Within r²SCAN+rVV10, ZrCuTlTe₃ (Cmcm) is found to have a magnetic moment per atom of 0.00 μB per atom.
Within r2SCAN, VMgB₄ (Immm) (spin-restricted) is found to have a theoretical density of 3.88 g cm⁻³, a cohesive energy of 5.63 eV/atom and a DOS at E_F of 0.26 per eV per atom.
CsAgCrO4 (P1) was studied in r2SCAN, where its magnetic moment per atom equals 0.00 μB per atom.
WCoSr₂O₆ (I4/m) was studied in r2SCAN, where its ΔH_f equals -2.62 eV/atom.
Zn₃Zr₂Hf₂ (P6/mmm) was studied in r2SCAN, where its volume per atom equals 18.5 Å^3/atom.
Within r2SCAN, Cd2SiTe4 (I-4) is found to have a ΔH_f of -0.36 eV/atom.
Within r²SCAN+rVV10, SnRb₂Cl₆ (Fm3̄m) is found to have a theoretical density of 3.32 g cm⁻³, an energy relative to the most stable decomposition products of -162 meV/atom and a cohesive energy of 3.28 eV/atom.
N₂H₄Se₄Br₄ (P1̄) was studied in r²SCAN+D4, where its theoretical density equals 3.61 g cm⁻³ and its energy relative to the most stable decomposition products equals 177 meV/atom.
Within r²SCAN+rVV10, RbF (Amm2) is found to have a ΔH_f of -2.88 eV/atom. In the lab, RbF (Fm-3m) shows a formation enthalpy of -558 kJ/mol, or -2.89 eV/atom (298 K, thermochemical tables).
WPb₂O₅ (C2/m) was studied in r²SCAN+U, where its ΔH_f equals -1.84 eV/atom.
Within r2SCAN, Ti₂Sc₂C (P3̄m1) is found to have a theoretical density of 3.75 g cm⁻³, an energy relative to the most stable decomposition products of 76 meV/atom, a cohesive energy of 5.38 eV/atom and a DOS at E_F of 0.63 per eV per atom.
Within r2SCAN, CuSi₂N₃ (Cmc2₁) is found to have a theoretical density of 4.52 g cm⁻³, an energy relative to the most stable decomposition products of 136 meV/atom and a cohesive energy of 5.46 eV/atom.